Task: estimate the PET-OMAD-S (machine-learned potential) result for Ga6AlN3As4 (Imm2).
Answer: heat of formation -0.20 eV/atom

Task: estimate the DFT-LDA result for TiTa4Co5 (P4/mmm) (remark: doubtful: it includes the strain energy of another functional's geometry).
Answer: heat of formation -0.24 eV/atom

Q: What does optB88-vdW give for Nb5Sn (Cmmm)?
A: The heat of formation is -0.01 eV/atom.

Q: What does GGA-PBEsol give for Mg4Sb2S (I4/mmm)?
A: The heat of formation is -0.53 eV/atom.

Q: What does PET-OMAD-S (machine-learned potential) give for PtPd4Cu3 (Pmmm)?
A: The heat of formation is -0.08 eV/atom.

Task: estimate the WC result for SrSnSe2 (Cm).
Answer: heat of formation -1.27 eV/atom

Task: estimate the HSE result for ScGaO3 (C2/c).
Answer: heat of formation -2.90 eV/atom

Task: estimate the GGA-PBEsol result for ordered AlTa0.5Nb0.5O4 (P2).
Answer: heat of formation -2.98 eV/atom

Task: estimate the GGA-PBEsol result for MgAuF5 (P-1).
Answer: heat of formation -2.10 eV/atom

Task: estimate the DFT-LDA result for naphthalene (C10H8) (remark: doubtful: it includes the strain energy of another functional's geometry).
Answer: heat of formation -0.01 eV/atom
In the lab, it shows a formation enthalpy of 78.53 kJ/mol (298.15 K, combustion calorimetry).

Task: estimate the PET-OMat-S (machine-learned potential) result for Cr3Co (Pm-3n).
Answer: heat of formation 0.06 eV/atom

Q: What does rMS-RPBEl give for ScHfN (P-6m2) (remark: doubtful: it includes the strain energy of another functional's geometry)?
A: The heat of formation is -1.13 eV/atom.

Q: What does r²SCAN+SOC give for MgCd3Ta2Pd18 (I4mm) (remark: doubtful: it includes the strain energy of another functional's geometry)?
A: The heat of formation is -0.43 eV/atom.

Task: estimate the r²SCAN result for CaPd6Bi (Amm2).
Answer: heat of formation -0.41 eV/atom

Task: estimate the RPA@r²SCAN result for Na2TlAsO4 (I-42m).
Answer: heat of formation -1.72 eV/atom

Task: estimate the r²SCAN-L result for Cr6GaGe (Pm-3) (remark: doubtful: it includes the strain energy of another functional's geometry).
Answer: heat of formation -0.02 eV/atom

Q: What does rev-vdW-DF2 give for rock-salt HgS (Fm-3m)?
A: The heat of formation is -0.09 eV/atom.
In experiments on HgS (cinnabar, P3121), the formation enthalpy is -13.9 kcal/mol (red form).

Task: estimate the RPA@r²SCAN result for GaAlBAs3 (Cm).
Answer: heat of formation -0.30 eV/atom

Q: What does r²SCAN-L give for SrY2S3 (P-3m1) (P-3m1 order with 17% unlike pairs) (remark: doubtful: it includes the strain energy of another functional's geometry)?
A: The heat of formation is -2.23 eV/atom.

Task: estimate the GGA-PBEsol result for ordered PbSnS1.5Te0.5 (Cm).
Answer: heat of formation -0.44 eV/atom

Task: estimate the MACE-MPA-0 (machine-learned potential) result for Zn3CdHfO6 (R3m).
Answer: heat of formation -1.76 eV/atom

Q: What does MACE-MPA-0 (machine-learned potential) give for CuGa2PS2 (I-4m2)?
A: The heat of formation is -0.52 eV/atom.

Q: What does GGA-PBEsol give for Ba2SrRuS6 (R-3)?
A: The heat of formation is -1.15 eV/atom.

Q: What does rev-vdW-DF2 give for WSb4 (C2/c) (remark: doubtful: it includes the strain energy of another functional's geometry)?
A: The heat of formation is 0.43 eV/atom.

Q: What does r²SCAN+D3(BJ) give for Li2Bi2ZrO4Se2 (I4/mmm)?
A: The heat of formation is -1.89 eV/atom.

Q: What does r²SCAN give for PdNi2Au2In (P3m1) (remark: doubtful: this method may have relaxed the cell to another structure than the given one)?
A: The heat of formation is -0.05 eV/atom.

Q: What does GGA-PBEsol give for FePtNiSi3 (Pmm2)?
A: The heat of formation is -0.36 eV/atom.

Task: estimate the TM result for RuCu3Al4 (P4/mmm).
Answer: heat of formation -0.33 eV/atom

Task: estimate the r²SCAN result for TaMo3Te8 (Imm2) (remark: doubtful: it includes the strain energy of another functional's geometry).
Answer: heat of formation -0.32 eV/atom

Q: What does MACE-MPA-0 (machine-learned potential) give for Cd7O3Te4 (R3m)?
A: The heat of formation is -0.54 eV/atom.

Q: What does RPA@PBEsol give for CoAg (R-3m) (ferromagnetic configuration) (remark: doubtful: it includes the strain energy of another functional's geometry)?
A: The heat of formation is 0.34 eV/atom.

Task: estimate the r²SCAN result for HfFeMg4 (F-43m) (remark: not the ground state).
Answer: heat of formation 0.46 eV/atom